* ordered Ge₀.₅Si₀.₅C (R3m, No. 160), under 4 GPa: PBE+D3(BJ) volume 11.5 Å³/atom
* Hf₃Al₃C₅ (P6₃/mmc, No. 194), biaxial ε∥ = -1%, (0001) plane: CHGNet 0.3.0 (machine-learned potential) volume 11.9 Å³/atom
* TaRuNiCo (Pmmm, No. 47): PET-OMat-S (machine-learned potential) volume 13.1 Å³/atom
* wurtzite GaP: r²SCAN+D4 volume 20.0 Å³/atom [observed: GaP (F-43m): volume 20.24 Å³/atom (diffraction)]
* PtSeTe (P3m1), -3.6% biaxial strain in the (10-10) plane: rev-vdW-DF2 volume 21.6 Å³/atom
* Al₄Te₂SeS (P3m1, No. 156), biaxial ε∥ = -1.5%, (0001) plane: CHGNet 0.3.0+D3(BJ) (machine-learned potential) volume 24.8 Å³/atom
* ZrGe2SiO8 (Cmmm): revPBE volume 10.4 Å³/atom
* Ga3P2As (P3m1): DFT-r2SCAN volume 21.1 Å³/atom